When BaEu2Cu6Al3 [C2/m] (+1.2% biaxial strain in the (010) plane) is calculated with HSE12s, the net spin moment is 1.27 Bohr magnetons per atom.
When MnCr2TiO8 [Cm] is calculated with r²SCAN, the lattice parameter a is 11.90 angstrom, the b-axis lattice constant is 3.746 angstrom, the unit cell dimension c is 6.234 angstrom, the density is 4.185 g/cm^3, the mean nearest-neighbour (NN) spacing is 1.816 angstrom and the conventional-cell β is 107.0 deg.
We ran LDA on Au8Al [C2/m] (remark: doubtful: it includes the strain energy of another functional's geometry) and found that its formation energy per atom is -0.10 eV per atom.
When GaTi2 [Cmcm] (applied [001]–[100] shear of +3%) is calculated with mBEEF (remark: doubtful: the average over energy may be far from the value at the Fermi level itself, and can even change the other way), the electronic DOS in a window of about ±0.2 eV centered on the Fermi energy is 0.910 states/eV per atom.
We ran HSE06 on Mo4CrNb [Cmmm] and found that its K0 is 263 GPa.
When AuCs2P [Cmcm] is calculated with HSE06, the mean atomic volume is 35.7 Å³ per atom.
When CrMgRbCl6 [P312] (lattice fixed to that of RbMgCrBr6) is calculated with r²SCAN (remark: doubtful), the hole effective mass (harmonic mean over directions) is 5.986 m_e.
When Zr3HfO8 [C2/m] (lattice fixed to that of HfTi3O8) is calculated with r²SCAN (remark: doubtful: a control may not isolate what it is meant to, or may not be quite as described), the mean nearest-neighbour (NN) spacing is 2.014 angstrom and the average distance from the Zr site to its 6 nearest neighbors is 2.028 angstrom.
We ran r²SCAN on Ga2B2N3As [R3m] (lattice fixed to that of Ga2B2N3P) (remark: doubtful: the gap is so narrow that the bands may be crossed or inverted) and found that its theoretical band gap Eg is 0.08 eV.
When FeLaO3 [R-3c] (udud magnetic order) is calculated with LDA (remark: doubtful), the maximum site-projected spin moment is 3.317 μ_B and the total energy with respect to the ferromagnetically initialised state is 322.6 meV per Fe atom. Measurements on FeLaO3 (orthorhombic perovskite, Pnma) find an ordered moment of 4.6 μB (for Fe).
We ran PBEsol on Ni2Pb3O5 [Cmmm] and found that its formation energy per atom is -0.88 eV per atom.
When BiLiCs2I6 [Fm-3m] is calculated with PBEsol, the formation energy per atom is -1.24 eV per atom.
When Co2Fe3Ni2 [Imm2] is calculated with MEAM (force field), the lowest optical-branch frequency at the BZ center (negative for an imaginary mode) is 31.38 cm-1.
We ran r²SCAN on Al2ZnW [I-4m2] and found that its formation energy per atom is -0.13 eV per atom.
When GaIn2As3 [C2/m] (at 2 gigapascals) is calculated with r²SCAN, the electronic DOS in a window of about ±0.4 eV centered on the Fermi energy is 0.285 states/eV per atom.
We ran LDA on Pd3In2Sn3 [R-3m] and found that its lowest optical-branch frequency at the BZ center (negative for an imaginary mode) is -80.32 cm-1.